Simulation summary

Compound  Space group  Case  Functional  Remark  Result  experimental value
CdZnSe2  P-4m2, No. 115  -  r²SCAN  -  calculated bandgap 1.29 eV  CdZnSe2 (alloy, F-43m): band gap = 2.1 eV (experimental value quoted from Adachi's 2009 compilation)
GaKH2  Cmcm, No. 63  -  PBEsol0  -  calculated bandgap 2.51 eV  -
Co2NiSiGe  P-6m2, No. 187  at 6 GPa  HSE  -  average volume per atom 11.5 Å³/atom  -
Ti2LaBaO6  P4/mmm, No. 123  -  GGA-PBEsol  -  bulk modulus B_0 189 GPa  -
ScAgSSe  Cm  -1% biaxial strain in the (010) plane  r²SCAN  -  strain energy E_s 1.680 meV/atom; avg. in-plane stress (+ = tension) -1.223 GPa  -
Pt2BaP4  Immm, No. 71  -  r²SCAN  -  electron-phonon coupling constant λ 0.253; conduction-electron mean free path at 300 K 15.17 nm  -
Ti3C2  C2/m, No. 12  -  optB86b-vdW  -  density of states within about 0.2 eV of the Fermi energy 0.434 states/eV per atom  -
B2AsN  P-4m2, No. 115  +1.5% biaxial strain parallel to (001), zero out-of-plane strain  GGA-PBEsol  -  lowest Γ-point phonon frequency excluding acoustic modes (imaginary reported as negative) 305.2 cm^-1  -
HfLi2Ca2Se5  C2/m, No. 12  -  GGA-PBEsol  -  average volume per atom 21.9 Å³/atom  -
GaIn2Sc3N6  P-3m1, No. 164  -  GGA-PBEsol  -  G_VRH 102.5 GPa; Young's modulus (Voigt–Reuss–Hill average) 263.2 GPa; C11 384.7 GPa; C12 132.4 GPa; C13 103.0 GPa  -
Pb2Cu2ScCa  P-3m1, No. 164  -  r2SCAN-L  -  calculated bandgap 0.00 eV  -
Zr3Mo  Imma  -  r²SCAN  -  D_calc 7.353 g/cm^3; mean nearest-neighbour distance 2.902 Å; a 7.046 Å; unit cell dimension b 7.121 Å; cell length c 6.654 Å; average Zr-site bond length (first coordination sphere) 3.163 Å  -
In2AuAg3Ca2  P-4m2, No. 115  -  GGA-PBEsol  -  average volume per atom 20.7 Å³/atom  -
ZnAlGaO4  Imma  -  WC  -  average volume per atom 10.0 Å³/atom  -
MoTa5  Cmmm, No. 65  -  rev-vdW-DF2  -  density of states within about 0.2 eV of the Fermi energy 1.148 states/eV per atom  -
Fr5HBr4  I4/m, No. 87  -  r2SCAN+D4  -  formation enthalpy -1.70 eV atom⁻¹  -
Zr2TaSiC4  P3m1, No. 156  at 4.5 GPa  HSE  -  calculated bandgap 0.00 eV  -
Al3AuPd5Zr3  Imm2, No. 44  -  PET-OMAD-S (machine-learned potential)  -  largest normal-mode wavenumber at the simulation cell's Brillouin-zone center 255.2 cm^-1  -
Nb3Mo2TiC3  R3, No. 146  -  HSE  -  average volume per atom 13.1 Å³/atom  -
Rb2CdF4  I4/mmm  -0.8% biaxial strain in the (001) plane  r2SCAN+D3(BJ)-ATM  -  strain energy E_s 0.702 meV/atom; avg. in-plane stress (+ = tension) -0.755 GPa  -
YAgO2  P63/mmc, No. 194  -  HSE  -  calculated E_g (direct) 3.193 eV  -
Ta3RuVN5  P3m1  -  HISS  -  calculated bandgap 0.00 eV  -
SnIn2ZnP4  I-42m, No. 121  -  SOGGA11  -  orientationally averaged effective hole mass (harmonic average) 0.122 m0  -
ScAlN2  R-3m  at 8 GPa  r²SCAN  -  average volume per atom 9.5 Å³/atom  -
Au2La2Mg2Si3Ge  C2, No. 5  -  r²SCAN  without LO-TO splitting  highest phonon wavenumber at q = 0 (without LO–TO splitting) 420 cm^-1  -
NbTa2AsP2  Amm2, No. 38  -  rev-vdW-DF2  -  average volume per atom 16.5 Å³/atom  -
SnCd4Se5  I-4  -  HSE  without LO-TO splitting  highest phonon wavenumber at q = 0 (without LO–TO splitting) 178 cm^-1  -
Ir7Ni  Fm-3m, No. 225  -  GGA-PBEsol  -  lowest Γ-point phonon frequency excluding acoustic modes (imaginary reported as negative) 93.18 cm^-1  -
Sr2Ir2Zn3Cd  Pm  -  HSE  -  average volume per atom 23.7 Å³/atom  -
Hg2CdZnSeTe3  Pmm2, No. 25  -  MACE-MPA-0 (machine-learned potential)  -  lowest Γ-point phonon frequency excluding acoustic modes (imaginary reported as negative) 25.82 cm^-1  -
Zn2CdMgBa2Se6  C2/m, No. 12  under biaxial strain of -1.6% in the (010) plane  DD-RSH-CAM  -  calculated E_g (direct) 3.187 eV  -
ScSbNi2O6  R3, No. 146  under biaxial strain of -0.5% in the (11-20) plane  GGA-PBEsol  not the ground state; without LO-TO splitting  highest phonon wavenumber at q = 0 (without LO–TO splitting) 668 cm^-1  unstrained ScSbNi2O6 (R3): highest zone-centre phonon = 723 cm⁻¹ (polycrystal, unpolarised Raman)